| compound | symmetry | case | theory | remark | electron affinity χ [eV] | lab value |
|---|---|---|---|---|---|---|
| Sb2Se2Te | R3m | ultrathin sheet, 2 layers | PBE+D3(BJ) | doubtful | 5.02 | - |
| cubic indium monophosphide | F-43m | (110) surface plane, 8.3 Å film | HSE06@PBE | - | 3.68 | electron affinity = 4.4 eV ((110) face, derived from the photoelectric threshold) |
| HfO2 (hafnium dioxide) | C2/m | (100) surface plane, 6.3 Å film | r2SCAN | - | 2.19 | HfO2 (phase not stated): electron affinity = 2.5 eV |
| alpha-platinic oxide | P-3m1 | ultrathin sheet, 3 layers | r2SCAN | - | 5.50 | - |